When the (110) surface of TiAu2 [I4/mmm] (9.7 Å film) is calculated with GGA-PBEsol, the work function is 4.78 eV.
When the (111) surface of NaTl-type LiZn [Fd-3m] (7.1 Å film) is calculated with PBE+D3(BJ), the work function is 2.91 eV.
We ran GGA-PBEsol on the (110) surface of Heusler FeCo2Ge [Fm-3m] (8.0 Å film) and found that its work function is 4.83 eV.
We ran GGA-PBE on the (001) surface of rock-salt YSe [Fm-3m] (14.2 Å film) and found that its work function is 2.88 eV.
When Re substituting for Mo in a sheet of MoS2 (25% Re) is calculated with GGA-PBEsol, the work function is 4.05 eV.
We ran GGA-PBEsol on the (0 1 0) facet of orthorhombic C1 N2 Ta3 [Ama2, #40] (9.1 Å film) and found that its work function is 4.44 eV.
When a (010) film of Ni4GeSi (about 10 Å thick (on the ordered crystal's own axes), with Sn for the outermost Ge) is calculated with GGA-PBE, the work function is 4.15 eV.
When the (010) surface of ZrMo2N3 [Cmc21] (7.5 Å film) is calculated with r²SCAN, the work function is 4.06 eV.
We ran r²SCAN on the (10-10) facet of L11 NiCu (6.4 Å film) and found that its work function is 4.78 eV.
When the (0 0 1) facet of tetragonal Pd-Au compound PdAu2 [I4/mmm, #139] (6.0 Å film) is calculated with r²SCAN, the work function is 5.18 eV.
When the (010) surface of PtPd3Ni2Si3 [Amm2] (15.8 Å film) is calculated with r²SCAN, the work function is 4.68 eV.
When the (1 1 1) facet of L12 Zr3Al (10.0 Å film) is calculated with r²SCAN, the work function is 4.14 eV.
We ran r²SCAN on the (1 0 1) facet of tetragonal cobalt distannide [I4/mcm, #140] (10.2 Å film) and found that its work function is 4.38 eV.
We ran GGA-PBEsol on the (1 0 0) facet of orthorhombic titanium ruthenium oxide (TiRuO4) [Cmmm, #65] (6.5 Å film) and found that its work function is 5.85 eV.
We ran rev-vdW-DF2 on a sheet of Fe2SSe [P4mm] (2 layers) (remark: doubtful) and found that its work function is 5.01 eV.
We ran r²SCAN on the (0 1 0) facet of orthorhombic Ta-Nb compound TaNb [Cmmm, #65] (4.6 Å film) and found that its work function is 4.56 eV.
We ran LDA on the (1 0 0) facet of C49 titanium disilicide [Cmcm, #63] (3.5 Å film) and found that its work function is 4.57 eV. When TiSi2 (Fddd) is measured, the work function is 4 eV (approximate mid-value of reported values).
When the (100) surface of Hf4CN2 [I4/mmm] (11.2 Å film) is calculated with WC, the work function is 2.62 eV.
When the (10-10) surface of Cu2Al3 [P-3m1] (14.4 Å film) is calculated with GGA-PBEsol, the work function is 4.56 eV.
We ran LDA on the (1 1 0) facet of tetragonal lanthanum dicarbide (11.2 Å film) and found that its work function is 2.75 eV.
When the (0 0 1) facet of orthorhombic nickel monoaluminide [Pmmn, #59] (10.2 Å film) is calculated with r²SCAN, the work function is 3.87 eV. In the lab, NiAl (CsCl structure (B2), Pm-3m) shows a work function of 4.81 eV ((110) face, photoemission low-energy cutoff).
When the (11-20) facet of trigonal Ni-Zn-In-Bi compound NiZnInBi [P3m1, #156] (4.3 Å film) is calculated with GGA-PBEsol, the work function is 4.20 eV.
When a (0001)-cut slab of Ru-Ir compound RuIr (about 9 Å thick ({0001} on the underlying hexagonal axes), with Ag for the outermost Ir) is calculated with LDA, the work function is 4.92 eV.
When the (1 0 0) facet of tetragonal indium bismuthide [P4/nmm, #129] (14.7 Å film) is calculated with GGA-PBEsol, the work function is 4.13 eV.